First-principles data

Task: estimate the PET-OMAD-S (machine-learned potential) result for GaAlAsSb (P3m1) (+1.6% uniaxial strain along [0001], other dimensions held).
Answer: elastic strain energy 2.306 meV atom⁻¹ and tension-positive uniaxial stress 1.810 GPa

Q: What does PW91 give for CaCoO2 (P4/mmm) (-1% uniaxial strain along [100])?
A: The magnetic moment per atom is 0.45 μ_B/atom.

Q: What does PW91 give for tetragonal molybdenum gallium arsenide (MoGaAs) (#107) (-1.6% biaxial strain in the (110) plane)?
A: The N(E) within ~0.2 eV of EF is 0.199 states/eV per atom and the mean magnitude of the group velocity on the Fermi surface is 3.527 10⁵ m/s.

Task: estimate the LDA result for monoclinic platinum zinc germanide (Pt3Zn3Ge2) (#6) (-2.4% biaxial strain in the (001) plane).
Answer: N(E) within ~0.2 eV of EF 0.312 states/eV per atom

Task: estimate the r²SCAN result for MgCr3O7 (R-3).
Answer: largest on-site spin moment 2.240 μB

Q: What does r²SCAN give for monoclinic Ni3Sn2Bi2 intermetallic (#12) (+1.5% biaxial strain in the (001) plane)?
A: The lattice parameter along the a axis is 12.68 Å, the b lattice parameter is 4.165 Å, the unit-cell edge length c is 5.416 Å, the mass density is 10.06 g/cm3, the average nearest-neighbor distance is 2.667 Å and the shortest Sn–X distance (X in the first shell) is 2.662 Å.

Task: estimate the GGA-PBE result for hcp nickel (#194) (spins alternating (0001) planes).
Answer: mean atomic volume 10.8 Å³/atom
Experimentally, Ni (Fm-3m) has a volume of 10.94 Å³/atom (293 K, diffraction).

Task: estimate the GGA-PBEsol result for rhombohedral indium tungsten oxide (In6WO12) (#148).
Answer: theoretical band gap Eg 2.08 eV